Calculated properties

At the r2SCAN+rVV10 level, tetragonal LaBi$_{14}$TcO$_{8}$Se$_{16}$ in P4mm shows a formation energy per atom of -0.85 eV/atom. According to DFT-PBEsol, orthorhombic PdPtInPb in Cmcm has a formation energy per atom of -0.35 eV/atom. At the DFT-r2SCAN level, orthorhombic In$_{2}$TeO$_{5}$ in Pnma shows a formation energy per atom of -1.48 eV/atom. At the DFT-r2SCAN level, trigonal Ti$_{4}$Ni$_{2}$C$_{3}$ in P$\bar{3}$m1 shows a formation energy per atom of -0.64 eV/atom. According to r2SCAN+rVV10, CsPrTeBr2 in Cmcm has a formation energy per atom of -1.88 eV/atom. According to DFT-r2SCAN, chalcopyrite CuAlS$_{2}$ in I$\bar{4}$2d has a formation energy per atom of -0.97 eV/atom. At the r2SCAN+rVV10 level, trigonal Pd$_{2}$Nb$_{5}$Mo$_{2}$N$_{6}$ in P3m1 shows a formation energy per atom of -1.00 eV/atom. At the DFT-PBEsol level, monoclinic Zr$_{2}$PdPt$_{6}$Au in C2/m shows a formation energy per atom of -0.86 eV/atom. According to r2SCAN+U, trigonal CuTcO$_{4}$ in P3$_{1}$21 has a formation energy per atom of -1.35 eV/atom. According to r2SCAN+rVV10, monoclinic Zn$_{5}$Si$_{28}$P$_{4}$ in P2/m has a formation energy per atom of -0.01 eV/atom. At the r2SCAN+rVV10 level, orthorhombic TlAgSe$_{2}$ in Pna2$_{1}$ shows a formation energy per atom of -0.21 eV/atom. At the r2SCAN+rVV10 level, cubic LiSr$_{4}$B$_{3}$N$_{6}$ in Im$\bar{3}$m shows a formation energy per atom of -1.32 eV/atom. According to DFT-r2SCAN, Zn2ScAlO5 in P63/mmc has a formation energy per atom of -2.70 eV/atom. At the DFT-r2SCAN level, orthorhombic TaNiAl in Imma shows a formation energy per atom of -0.49 eV/atom. At the DFT-r2SCAN level, MgO in R-3m shows a formation energy per atom of -2.93 eV/atom. Experimentally, MgO (periclase, Fm-3m) has a formation enthalpy of -143.84 kcal/mol. According to DFT-r2SCAN, rhombohedral Li$_{8}$HfO$_{6}$ in R$\bar{3}$ has a formation energy per atom of -2.40 eV/atom. At the HSE06+D3 level, orthorhombic LaCu$_{3}$S$_{3}$ in Pnma shows a formation energy per atom of -1.10 eV/atom. According to DFT-r2SCAN, AlHfTe2 in P-3m1 has a formation energy per atom of -0.37 eV/atom. At the DFT-r2SCAN level, monoclinic Ba$_{2}$Sc$_{2}$O$_{5}$ in Pc shows a formation energy per atom of -3.39 eV/atom. At the DFT-r2SCAN level, orthorhombic KTa$_{3}$O$_{8}$ in Cmcm shows a formation energy per atom of -3.00 eV/atom. According to DFT-r2SCAN, cubic IrAl in P2$_{1}$3 has a formation energy per atom of -0.87 eV/atom. In the lab, IrAl (Pm-3m) shows a formation enthalpy of -185.5 kJ/mol (powder, direct synthesis calorimetry). At the DFT-r2SCAN level, tetragonal Sc$_{10}$Zr$_{5}$Ru$_{10}$Ag$_{9}$Si in I4 shows a formation energy per atom of -0.49 eV/atom. At the DFT-r2SCAN level, Ag5AlSn2 in Pmm2 shows a formation energy per atom of 0.08 eV/atom. At the r2SCAN+U level, NaLi2Ni2O4 in C2/m shows a formation energy per atom of -1.47 eV/atom.